With r²SCAN+D3(BJ), we obtain for CaClI (C2/m) (under 1 GPa) a mean atomic volume of 32 Å^3/atom.

With PET-OMAD-S (machine-learned potential), we obtain for TaAu5 intermetallic (C2/m) a mean atomic volume of 17 Å^3/atom.

With GAM, we obtain for ordered CaSe0.25Te0.75 (Cmmm) a mean atomic volume of 33 Å^3/atom.

Measurements on MoIr3 (P63/mmc) find a volume of 14.29 Å³/atom (diffraction). With MS-B86bl, we obtain for MoIr3 intermetallic (Pm-3m) a mean atomic volume of 14 Å^3/atom.